DFT results

Formula; Space group; Case; Functional; Remark; Theoretical band gap [eV]; experiment
trigonal Pt2Mo2Se5Te3; P3m1, no. 156; -; OFR2; -; 0.0; -
alpha-WB; I41/amd, no. 141; +1% isotropic strain within the (110) plane; r2SCAN+rVV10; -; 0.0; unstrained WB (I41/amd): band gap = 0 eV (a metal, no gap)
rhombohedral GeSb6S10; R-3m, no. 166; -; rev-vdW-DF2; -; 0.3; -
Zr3HfSe2Te6; P2/m; -2.4% biaxial strain in the (010) plane; HSE; -; 0.0; -
CaPbCl4; C2/m; -; HSE; -; 4.6; -
monoclinic CuNi3Ir3; Cm, no. 8; -; HSE12s; -; 0.0; -
InS; P41212; -; HSE; -; 2.9; InS (Pnnm): band gap = 1.9 eV (single crystal, 300 K, optical measurements)
monoclinic HfBa2Se4; P21/m, no. 11; applied [100]–[010] shear of +3.38%; r2SCANh; -; 3.1; -
monoclinic Si4H8N2S2; C2/c, no. 15; -; GW (G0W0 from r2SCAN); -; 5.1; -
L12 TiAl3; Pm-3m; -3% uniaxial strain along [110]; HSE; -; 0.0; unstrained TiAl3 (phase not stated): band gap = 0 eV (metallic, no gap)
tetragonal PdSc2Sb3; P-4m2, no. 115; +1.5% isotropic strain within the (001) plane; HSE; -; 0.0; -
trigonal Mn2Ni3Co; P3m1, no. 156; -; r²SCAN; -; 0.0; -
tetragonal WF4; I4/mmm, no. 139; -; DFT-LDA; -; 0.0; -
tetragonal SnNa2BrI3; I4mm, no. 107; -; OFR2; -; 1.0; -
wolframite-type MoNiO4; -; spin spiral, turn angle 120°; HSE; -; 2.8; MoNiO4 (P2/c): band gap = 1.7 eV (polycrystal, 295 K, optical reflectance edge)
C18H12N2Se2; P-1; at 6 GPa; DFT-LDA; -; 0.0; -
tetragonal PdPtSi2; P4/mmm, no. 123; -; HSE12; -; 0.0; -
orthorhombic Ag3PSe4; Pmn21, no. 31; -; r²SCAN; -; 0.8; -
orthorhombic Al3Cu3Ni3NbTi2; Imm2, no. 44; P = 15 GPa; r2SCAN+rVV10; -; 0.0; -
tetragonal Ir6MnTa; P4/mmm, no. 123; -; PBEsol+DMFT; -; 0.0; -
trigonal MoTa2Se2Te4; P3m1, no. 156; -; rev-vdW-DF2; -; 0.0; -
trigonal MoTiW2Se8; P3m1, no. 156; -; HSE; doubtful: the smearing may have much effect on the result; 0.2; -
trigonal CoMgK2H6; P-3m1, no. 164; P = 10 GPa; DFT-LDA; -; 0.0; -
orthorhombic PdPu; Pnma, no. 62; -; GGA-PBEsol; -; 0.0; -